{"compound": "(001)-oriented rock-salt CsCl surface", "system": "3.4 Å film", "method": "HSE06 hybrid DFT", "calculated E_g^dir [eV]": 5.514, "observed": "bulk CsCl (CsCl type, Pm-3m): band gap 8.3 eV (mostly low-temperature values)"}
{"compound": "(11-20)-oriented Ga2AlP2As surface", "space_group": "P3m1, no. 156", "system": "7.8 Å film", "method": "DFT (PBEsol)", "calculated E_g^dir [eV]": 1.433}
{"compound": "(100)-oriented SnSi3 surface", "space_group": "P2/m, no. 10", "system": "22.8 Å film, hydrogen-capped", "method": "DFT-LDA", "calculated E_g^dir [eV]": 0.280}
{"compound": "Bi2Te2Se", "space_group": "R-3m, no. 166", "system": "freestanding sheet, 1 layer", "method": "PBE+D3", "calculated E_g^dir [eV]": 1.245, "observed": "bulk Bi2Te2Se (kawazulite, rhombohedral tetradymite-type, R-3m): band gap 0.3 eV (single crystal, 295 K, infrared reflectance with Kramers-Kronig analysis)"}
{"compound": "BiSbSe3", "space_group": "R3m, no. 160", "system": "freestanding sheet, 1 layer", "method": "DFT-LDA", "calculated E_g^dir [eV]": 1.013}
{"compound": "(110)-oriented chalcopyrite CuGaSe2 surface", "system": "7.9 Å film", "method": "PBE+D3(BJ)", "calculated E_g^dir [eV]": 1.163, "observed": "bulk CuGaSe2 (chalcopyrite, I-42d): band gap 1.63 eV (298 K, one of two listed values)"}
{"compound": "InGaAlAs3", "space_group": "P3m1", "system": "(11-20) surface, 4.2 Å film", "method": "HSE06 hybrid DFT", "calculated E_g^dir [eV]": 2.509}
{"compound": "BN", "space_group": "Fmm2", "system": "sheet, 5 layers", "method": "LAK", "calculated E_g^dir [eV]": 4.751, "observed": "BN (hexagonal (h-BN), P63/mmc): smallest direct gap 6.4 eV (film, 300 K, photocurrent spectroscopy)"}
{"compound": "(11-20)-oriented trigonal LiNbO3 surface", "system": "7.7 Å film", "method": "PBE0@PBE", "calculated E_g^dir [eV]": 5.484, "observed": "bulk LiNbO3 (R3c): smallest direct gap 4.3 eV (single crystal, 298 K, direct transition)"}
{"compound": "rock-salt PbSe", "method": "AM05+SOC", "remark": "doubtful: the gap is so narrow that the bands may be crossed or inverted", "calculated E_g^dir [eV]": 0.028, "observed": "smallest direct gap 0.29 eV (rocksalt, 300 K)"}
{"compound": "(010)-oriented Cd3ZnSe2Te2 surface", "space_group": "Cm, no. 8", "system": "8.9 Å film", "method": "HSE06@PBE", "calculated E_g^dir [eV]": 2.091}
{"compound": "(0001)-oriented hexagonal diamond Si surface", "system": "6.4 Å film, hydrogen-capped", "method": "HSE06@PBE", "calculated E_g^dir [eV]": 2.389, "observed": "bulk Si (Fd-3m): smallest direct gap 3.5 eV (298 K, at zone centre)"}